Computed values

We ran EAM (force field) on MoAg (space group Pm-3m, cubic) and found that its ΘD (elastic) is 363.4 K. We ran PBEsol on La4SbP2Te (space group P2/m, monoclinic) (lattice fixed to that of La4SbP2Se) and found that its ΘD (elastic) is 277.5 K. When Al2SSeTe (space group Cm, monoclinic) (lattice fixed to that of Ga2SSeTe) is calculated with vdW-DF2, the ΘD (elastic) is 241.5 K. We ran PBEsol on KRb3I4 (space group Cmmm, orthorhombic) and found that its ΘD (elastic) is 114.2 K. We ran GAM on wurtzite ZnPo and found that its ΘD (elastic) is 154.1 K. We ran PBEsol on NaTiS2 (space group P-3m1, trigonal) and found that its ΘD (elastic) is 462.2 K. We ran PET-OMAD-S (machine-learned potential) on GeSn3TeSe3 (space group Imma, orthorhombic) (Imma site ordering, fraction of unlike pairs = 50%) and found that its ΘD (elastic) is 221.5 K. We ran PBEsol on CdGe2 (space group R-3m, rhombohedral) and found that its ΘD (elastic) is 197.5 K. When CaPdNi (space group Imma, orthorhombic) is calculated with PBEsol, the ΘD (elastic) is 340.6 K. We ran HSE06 on YCuS2 (space group C2/m, monoclinic) and found that its ΘD (elastic) is 331.2 K and its directionally averaged hole effective mass (harmonic mean) is 0.630 m_0. We ran r²SCAN on Cr5Ni3 (space group Cmmm, orthorhombic) and found that its ΘD (elastic) is 475.5 K. When KHSe (space group P21/m, monoclinic) is calculated with PBE0 (remark: doubtful: it relaxed to a cell whose proportions differ from the given one's by over 8%), the ΘD (elastic) is 164.5 K. We ran PBEsol on Ag2S3 (space group Fdd2, orthorhombic) and found that its ΘD (elastic) is 153.4 K. Measurements on AlCo (Pm-3m) find a Debye temperature of 630 K (calorimetric, adiabatic low-temperature calorimetry). When AlCo (space group Pnma, orthorhombic) is calculated with PBEsol, the ΘD (elastic) is 419.7 K. We ran HSE06 on Ti2IrAl5 (space group C2/m, monoclinic) and found that its ΘD (elastic) is 480.7 K. Measurements on VO2 (P21/c) find a Debye temperature of 750 K. We ran vdW-DF2 on VO2 (space group Fm-3m, cubic) and found that its ΘD (elastic) is 703.6 K. When MgBeCd2Te4 (space group P3m1, trigonal) is calculated with PBEsol, the ΘD (elastic) is 180.3 K. We ran PBEsol on IrPt (space group I41/amd) and found that its ΘD (elastic) is 360.0 K. When SrPtCuZn (space group R3m) is calculated with PBEsol, the ΘD (elastic) is 224.3 K. When BeHg2Zn2Se5 (space group R3m, rhombohedral) is calculated with r²SCAN, the ΘD (elastic) is 209.8 K. When Ag3In2 (space group P-3m1) is calculated with PET-OMat-S (machine-learned potential), the ΘD (elastic) is 159.1 K. We ran EAM (force field) on TiW2Mo4Al (space group R-3m, rhombohedral) (R-3m site ordering, fraction of unlike pairs = 50%) and found that its ΘD (elastic) is 392.8 K. We ran HSE06 on Mg2HfIn (space group P4/mmm, tetragonal) and found that its ΘD (elastic) is 321.1 K. We ran r²SCAN on RhInCu2 (space group Pmm2, orthorhombic) (lattice fixed to that of RhAgCu2) and found that its ΘD (elastic) is 342.1 K. We ran r²SCAN on Sr2HgPAs (space group Cmc21, orthorhombic) and found that its ΘD (elastic) is 239.6 K. We ran PBEsol on RbMgP (space group P4/nmm, tetragonal) and found that its ΘD (elastic) is 284.7 K. When CuCoSnSe4 (space group Imma, orthorhombic) is calculated with r²SCAN, the ΘD (elastic) is 302.8 K. When Co (Fm-3m) is measured, the Debye temperature is 410 K (cubic). When β-Co is calculated with r²SCAN, the ΘD (elastic) is 520.6 K. When Ni3Sb (space group I4/mmm, tetragonal) is calculated with r²SCAN, the ΘD (elastic) is 346.5 K. We ran PBEsol on VRhTe (space group F-43m, cubic) and found that its ΘD (elastic) is 221.1 K. We ran r²SCAN on YRu2BP (space group Cmcm) and found that its ΘD (elastic) is 432.1 K. We ran MACE-MPA-0+D3(BJ) (machine-learned potential) on Al8P7As (space group Fmm2) and found that its ΘD (elastic) is 498.1 K.